DFT results

trigonal iron cobalt germanide (Fe2Co3Ge) (P-3m1) / r²SCAN / largest atomic magnetic moment 3.16 μ_B / spontaneous magnetization 1.83 T / magnitude of the spin polarization at the Fermi level 40 % / energetic preference for ferromagnetism over the lowest-lying alternative ordering 106 meV per magnetic atom
M-samarium tantalate / HSE06 (remark: 4f levels left out) / calculated bandgap 5.68 eV [experiment: optical gap 3.68 eV (diffuse reflectance)]
RbSn3As3 (Pnma) / HSEsol / E_form -0.29 eV per atom
tetragonal thallium barium oxide (Tl2Ba3O6) (I4/mmm) / r²SCAN / G 28 GPa / modulus of elasticity in tension 75 GPa
tetragonal copper zirconium sulfide (Cu4ZrS4) (I-42m) / r²SCAN / bulk modulus B 66 GPa
orthorhombic intermetallic TaCo47Ga16 (Fmm2) / r²SCAN / largest atomic magnetic moment 2.19 μ_B / spontaneous magnetization 1.22 T / magnitude of the spin polarization at the Fermi level 48 % / energetic preference for ferromagnetism over the lowest-lying alternative ordering 31 meV per magnetic atom
Y2Os (I4/mmm) / r2SCAN+rVV10 / bulk modulus B 68 GPa
alpha-magnesium antimonide / HSE06 / volume 26.1 Å^3/atom [experiment: volume 26.18 Å³/atom (diffraction)]
tetragonal ordered Hg0.25Zn0.75Te (I-42m), (102) face / r²SCAN / γ_surf 0.27 J m-2
β-molybdenum monoboride (Cmcm) / r2SCAN+rVV10 / G 211 GPa / modulus of elasticity in tension 521 GPa [experiment: MoB (α, I41/amd): Young's modulus 345 GPa (298 K)]
α-PbO2-type titanium dioxide / HSE06 / volume 10.1 Å^3/atom [experiment: TiO2 (P42/mnm): volume 10.41 Å³/atom (diffraction)]
tetragonal dysprosium titanium germanide (DyTiGe) (P4/nmm), V_Ti^{0} center, Ti-rich / r²SCAN / ΔEf 2.46 eV
AgCuAl2Se4 (I-4) / r²SCAN / net spin moment 0.00 Bohr magnetons per atom
tetragonal silver magnesium gallium telluride (AgMg2GaTe4) (I-42m) / an optimally tuned hybrid (PBE-based, with a spin-orbit correction) / calculated Eg^dir − Eg (optimally tuned hybrid) 0.00 eV
orthorhombic ZnGaON (Pca21) / r2SCAN+rVV10 / calculated bandgap 1.71 eV
orthorhombic intermetallic Y2Co3Al9 (Cmcm), (310) face, no spin / r²SCAN / γ_surf 1.70 J m-2
LaRuGe (P4/nmm) / r2SCAN+rVV10 / bulk modulus B 80 GPa
Y4As3 (R-3m) / r²SCAN / G 35 GPa / modulus of elasticity in tension 89 GPa
orthorhombic strontium vanadium oxide (SrV6O11) (Ama2) / r2SCAN+U / bulk modulus B 191 GPa
tetragonal lithium manganese oxide (LiMn3O6) (I41/amd) / r²SCAN / G 67 GPa / modulus of elasticity in tension 170 GPa
orthorhombic hafnium tantalum boride (HfTa2B4) (Immm) / r²SCAN / volume 10.6 Å^3/atom
triclinic indium tungsten molybdenum oxide (In17WMo3O36) (P1) / r²SCAN / volume 12.2 Å^3/atom
monoclinic intermetallic V5Al2 (C2/m) / r²SCAN / D_calc 5.18 g/cc / formation energy ΔEcp relative to the most competing phases 88 meV/atom / energy of cohesion 4.56 eV per atom / electronic density of states at the Fermi level N(EF) 0.58 per eV per atom
t-hafnia / r²SCAN / D_calc 10.50 g/cc / formation energy ΔEcp relative to the most competing phases 48 meV/atom / energy of cohesion 7.77 eV per atom [experiment: HfO2 (phase not stated): density 10.2 g/cm³, cohesive energy 7.815 eV per atom (heats of formation)]
Pb3Bi2Te2Se4 (R-3m) / r2SCAN+rVV10 / D_calc 7.89 g/cc / formation energy ΔEcp relative to the most competing phases 0 meV/atom / energy of cohesion 3.27 eV per atom
tetragonal Zr5BN4 (I4/m), dilute Sr dopant / r²SCAN / Sr solution enthalpy 2.78 eV / enthalpy of solution of Sr at saturation 2.78 eV / ΔV_rel(Sr) 8.8 Å^3
orthorhombic strontium aluminate (Cmcm) / HSE06 / calculated bandgap 5.48 eV [experiment: SrAl2O4 (P21): band gap 6.5 eV]
rhombohedral bismuth arsenide (R3m) / rev-vdW-DF2 / D_calc 8.33 g/cc / formation energy ΔEcp relative to the most competing phases -28 meV/atom / electronic density of states at the Fermi level N(EF) 0.04 per eV per atom
orthorhombic KHg(OCN)3 (Pnma) / DD-r2SCANH with spin-orbit coupling / calculated bandgap 6.78 eV
orthorhombic octasulfur monoxide (Pca21), (110) face / r2SCAN+rVV10 / ionization potential (IP) 6.28 eV
Sr2MgGe2O7 melilite / TASK / calculated difference between the minimum direct gap and the fundamental gap with the TASK functional 0.09 eV
trigonal hafnium zirconium nitride (HfZrN) (P3m1), V_N^{0} center / r²SCAN / total magnetic moment change ΔM upon vacancy formation 0.00 μ_B